DFT results

Task: estimate the PW91 result for Na3Cl2Br [P-6m2] (-1.5% biaxial strain in the (0001) plane).
Answer: mean atomic volume 24.0 Å³ per atom

Task: estimate the DFT-PBEsol result for paraelectric NbLiO<sub>3</sub>.
Answer: harmonic average of the effective mass of holes over crystal directions 1.793 m₀

Task: estimate the DFT-r2SCAN result for NbTa<sub>3</sub>CN<sub>3</sub> [Cm, monoclinic] (at 6 gigapascals).
Answer: mean atomic volume 12.9 Å³ per atom

Q: What does DFT-PBE give for VTiO<sub>4</sub> [I-4m2, tetragonal] ((001) in-plane biaxial strain of +3.6%)?
A: The a-axis lattice constant is 3.907 Å, the c is 9.132 Å, the D<sub>calc</sub> is 3.878 g cm⁻³, the average nearest-neighbor distance ⟨d<sub>NN</sub>⟩ is 1.949 Å, the minimum first-shell coordination distance d<sub>min</sub> of O is 1.920 Å and the distance from O to its farthest first-shell neighbor is 1.987 Å.

Q: What does MACE-MPA-0 (machine-learned potential) give for Ru4Ni4Ge3Si5 [Pm]?
A: The lowest q = 0 optical phonon frequency ν<sub>opt</sub> (minus sign if imaginary) is 84.95 1/cm.

Task: estimate the DFT (LDA) result for an atomically thin sheet of Sn<sub>2</sub>HfS<sub>6</sub>.
Answer: ΔE<sub>f</sub> -0.85 eV/atom

Q: What does DFT-PBEsol give for willemite-II Si<sub>3</sub>N<sub>4</sub> [I-43d, cubic] ((110) in-plane biaxial strain of -1.5%)?
A: The D<sub>calc</sub> is 3.536 g cm⁻³, the average nearest-neighbor distance ⟨d<sub>NN</sub>⟩ is 1.732 Å, the minimum first-shell coordination distance d<sub>min</sub> of Si is 1.730 Å, the distance from Si to its farthest first-shell neighbor is 1.745 Å and the ε<sub>⊥</sub> (normal to the (110) plane) is 0.859 %.
As measured, unstrained Si3N4 (β, P63/m) has a density of 3.2 g/cm³ (whisker).

Task: estimate the DFT-PBEsol result for monoclinic NiP2 [C2/c] (-1.6% biaxial strain in the (100) plane).
Answer: harmonic average of the effective mass of holes over crystal directions 0.422 m₀, strain energy 10.22 meV atom⁻¹ and average in-plane stress (tensile positive) -7.240 GPa

Q: What does DFT-PBEsol give for Sn<sub>4</sub>GeSi<sub>7</sub> [Pm, monoclinic] ((001) in-plane biaxial strain of -3%)?
A: The a-axis lattice constant is 6.919 Å, the b lattice parameter is 4.001 Å, the c is 10.16 Å, the D<sub>calc</sub> is 4.394 g cm⁻³, the average nearest-neighbor distance ⟨d<sub>NN</sub>⟩ is 2.396 Å and the minimum first-shell coordination distance d<sub>min</sub> of Ge is 2.407 Å.

Q: What does DFT-PBEsol give for Li2MnSiO4 [Fmm2] (-0.5% biaxial strain in the (100) plane)?
A: The a-axis lattice constant is 6.262 Å, the b lattice parameter is 6.217 Å, the c is 8.457 Å, the D<sub>calc</sub> is 3.246 g cm⁻³, the average nearest-neighbor distance ⟨d<sub>NN</sub>⟩ is 1.772 Å and the minimum first-shell coordination distance d<sub>min</sub> of O is 1.650 Å.

Q: What does PET-MAD-S 1.6+D3(BJ) (machine-learned potential) give for Mo<sub>4</sub>S<sub>3</sub>Se<sub>4</sub>Te [Cm, monoclinic]?
A: The Voigt–Reuss–Hill shear modulus is 29.38 GPa, the isotropic Young's modulus in the Voigt–Reuss–Hill (VRH) scheme is 71.65 GPa and the Poisson's ratio from the Hill-averaged bulk and shear moduli is 0.220.

Q: What does PET-OMat-S (machine-learned potential) give for Co<sub>6</sub>Ir [Cmcm, orthorhombic]?
A: The ΔE<sub>f</sub> is 0.24 eV/atom.

Q: What does PET-OMat-S (machine-learned potential) give for sulvanite-type Cu3TaSe4 [P-43m]?
A: The mean atomic volume is 23.3 Å³ per atom.

Q: What does PBE+D3(BJ) give for ScSb<sub>3</sub>SeTe<sub>5</sub> [Cm, monoclinic]?
A: The avg. NN distance at the Sc site (5 neighbors) is 2.918 Å.

Task: estimate the DFT-PBEsol result for Na4CuPdF8 [P-1] (-1.6% biaxial strain in the (100) plane).
Answer: largest on-site spin moment 0.694 μB, strain energy 1.302 meV atom⁻¹ and average in-plane stress (tensile positive) -1.009 GPa

Task: estimate the DFT (LDA) result for AsPS<sub>4</sub> [I-4, tetragonal].
Answer: ΔE<sub>f</sub> -0.12 eV/atom

Task: estimate the DFT-PBE result for Ni<sub>21</sub>Ca<sub>2</sub>B<sub>6</sub> [Fm-3m, cubic].
Answer: total magnetic moment per atom 0.00 μB per atom

Task: estimate the DFT (LDA) result for SnGe<sub>3</sub>HfSiN<sub>8</sub> [Pm, monoclinic] (uniaxial strain ∥ [100]: +1.5%) (remark: doubtful: the differences between the cells may be largely numerical noise or rounding).
Answer: harmonic average of the effective mass of holes over crystal directions 1.549 m₀

Task: estimate the r²SCAN+rVV10 result for tetragonal BaO2 [I4/mmm].
Answer: lowest q = 0 optical phonon frequency ν<sub>opt</sub> (minus sign if imaginary) 178.9 1/cm

Task: estimate the DFT-r2SCAN result for cotunnite-type BaBr<sub>2</sub>.
Answer: mean atomic volume 34.6 Å³ per atom
In the lab, it shows a volume of 33.90 Å³/atom (diffraction).

Q: What does DFT (LDA) give for Ti<sub>2</sub>RbCP [P4mm, tetragonal]?
A: The mean atomic volume is 21.9 Å³ per atom.

Task: estimate the MEAM (force field) result for CuCo<sub>3</sub> [I4/mmm, tetragonal] ((110) in-plane biaxial strain of +1.6%).
Answer: strain energy 5.774 meV atom⁻¹ and average in-plane stress (tensile positive) 4.965 GPa

Task: estimate the PET-OMAD-S (machine-learned potential) result for ordered Mg<sub>0.5</sub>Zn<sub>0.5</sub>O [Cmmm, orthorhombic] ((001) in-plane biaxial strain of -1.6%).
Answer: mean atomic volume 12.2 Å³ per atom

Task: estimate the mBJ result for Al<sub>2</sub>B<sub>2</sub>N<sub>3</sub>As [Pmm2, orthorhombic] (at 6 gigapascals).
Answer: calculated lowest direct bandgap 1.174 eV

Task: estimate the PET-OMAD-S (machine-learned potential) result for InB<sub>5</sub>N<sub>6</sub> [P-6m2, hexagonal] (remark: doubtful: it includes the strain energy of another functional's geometry).
Answer: ΔE<sub>f</sub> 0.37 eV/atom

Q: What does DFT-PBE give for In<sub>3</sub>AsSb<sub>2</sub> [P3m1, trigonal]?
A: The ΔE<sub>f</sub> is -0.14 eV/atom.

Q: What does WC give for Al<sub>4</sub>GaInP<sub>6</sub> [C222, orthorhombic] (uniaxial strain ∥ [010]: -1.5%)?
A: The calculated bandgap energy is 1.43 eV.

Q: What does MS2 give for Al<sub>2</sub>GaN<sub>3</sub> [P3m1, trigonal]?
A: The calculated bandgap energy is 3.23 eV.
In experiments on Al2GaN3 (alloy, P63mc), the band gap is 4.87 eV (film, optical transmittance and reflectance).

Task: estimate the DFT-PBE result for Co<sub>2</sub>Ta<sub>9</sub>S<sub>6</sub> [P-62m, hexagonal] ((0001) in-plane biaxial strain of +1.5%).
Answer: calculated bandgap energy 0.00 eV

Q: What does PBE+D3(BJ) give for ZrHf<sub>3</sub>S<sub>4</sub>Se<sub>4</sub> [P3m1, trigonal] ((0001) in-plane biaxial strain of +1.6%)?
A: The ε<sub>⊥</sub> (normal to the (0001) plane) is -0.667 %.

Task: estimate the SevenNet-l3i5 (machine-learned potential) result for Na₂CoGeO₄ [Pmn2₁, No. 31] ((100) biaxial strain, ε = +1%).
Answer: strain energy 1.114 meV atom⁻¹ and average in-plane stress (tensile positive) 1.282 GPa

Q: What does DFT-PBEsol give for Li4C2PN3 [Amm2] (+2.4% uniaxial strain along [001], other dimensions held)?
A: The strain energy is 1.701 meV atom⁻¹ and the uniaxial stress (+ tensile, − compressive) is 1.877 GPa.